First-principles data

r2SCAN+D3 run on CsSc(SeO3)2 (space group Pnma) finished: theoretical least direct gap = 4.78 eV; vs measured: optical gap = 5.2 eV (298 K, UV-vis diffuse reflectance)
GGA-PBE run on perovskite potassium magnesium fluoride (space group Pm-3m) finished: theoretical least direct gap = 7.28 eV
TASK run on orthoferrite SmFeO3 (space group Pnma), on the r2SCAN+U structure (remark: 4f levels left out) finished: theoretical least direct gap = 2.44 eV; vs measured: optical gap = 2.06 eV
r2SCAN+D3 run on stannite-type copper cobalt tin sulfide finished: theoretical least direct gap = 0.76 eV
PBE0 run on perovskite neodymium scandate (remark: 4f levels left out) finished: theoretical least direct gap = 6.93 eV; vs measured: NdScO3 (Pnma): optical gap = 5.52 eV (extrapolated as a direct edge, at an unstated temperature, by spectroscopic ellipsometry, on a film)
r2SCANh run on sillenite-type bismuth silicon oxide finished: theoretical least direct gap = 3.94 eV
QSGW with the vertex run on SnGeS3 (space group P2_1/c), lattice parameters and atomic positions from r2SCAN+rVV10 finished: theoretical least direct gap = 2.85 eV; vs measured: band gap = 2.23 eV
HISS run on ScSI (space group Pmmn), on the r2SCAN+rVV10 structure finished: theoretical least direct gap = 3.17 eV
BEEF-vdW run on LuCd4O(BO3)3 (space group Cm) finished: theoretical least direct gap = 2.12 eV
PBE0 run on Ba3ZnSb2O9 (space group P63/mmc) finished: theoretical least direct gap = 4.95 eV
QSGW run on cubic indium phosphide (space group F-43m), lattice parameters and atomic positions from r2SCAN+rVV10 finished: theoretical least direct gap = 1.62 eV; vs measured: band gap = 1.35 eV (sphalerite, at Γ)
CAM-B3LYP run on paraelectric antimony sulfoiodide, lattice parameters and atomic positions from r2SCAN+rVV10 finished: theoretical least direct gap = 4.84 eV; vs measured: smallest direct gap = 1.88 eV (paraelectric, along c, 298 K, E parallel to c, absorption edge)
HSE06+D3 run on tetragonal thallium indium diselenide (space group I4/mcm) finished: theoretical least direct gap = 0.93 eV; vs measured: smallest direct gap = 1.36 eV (TlSe type, single crystal, forbidden direct transition fit, optical absorption)
optB86b-vdW run on yttrium orthoaluminate perovskite finished: theoretical least direct gap = 5.69 eV
B3LYP run on CsHoZnTe3 (space group Cmcm) (remark: 4f levels left out) finished: theoretical least direct gap = 2.59 eV; vs measured: band gap = 2.12 eV (approximate value)
r2SCAN0 run on scheelite-type PbWO4 (space group I41/a) finished: theoretical least direct gap = 5.63 eV; vs measured: band gap = 4.7 eV (thermoluminescence and photocurrent)
HISS run on manganese phosphorus triselenide (MnPSe3) (space group R-3), lattice parameters and atomic positions from r2SCAN+rVV10 finished: theoretical least direct gap = 2.89 eV; vs measured: band gap = 2.5 eV
r2SCANh run on Zn2In2S5 (space group R3m) finished: theoretical least direct gap = 0.81 eV; vs measured: band gap = 2.65 eV (IIIa, 77 K, direct, E perpendicular to c, reflection)
LC-ωPBE run on YLF (LiYF4) (space group I4_1/a), r2SCAN-optimized structure finished: theoretical least direct gap = 16.03 eV; vs measured: band gap = 10.0 eV (scheelite)
LC-ωPBE run on P-phase sodium niobate (space group Pbcm), r2SCAN-optimized structure finished: theoretical least direct gap = 9.25 eV; vs measured: smallest direct gap = 4.45 eV (295 K, spectroscopic ellipsometry)
vdW-DF-cx run on mercuric sulfate (HgSO4) (space group Pmn2_1) finished: theoretical least direct gap = 1.85 eV
HSE06 with spin-orbit coupling run on KAg2SbS3 (space group P-1), r2SCAN-optimized structure finished: theoretical least direct gap = 2.59 eV
DD-RSH-CAM with spin-orbit coupling run on Ga4SnS7 (space group Pc), r2SCAN-optimized structure finished: theoretical least direct gap = 4.00 eV; vs measured: band gap = 3.1 eV
CAM-B3LYP run on α-magnesium hydride, r2SCAN-optimized structure finished: theoretical least direct gap = 9.07 eV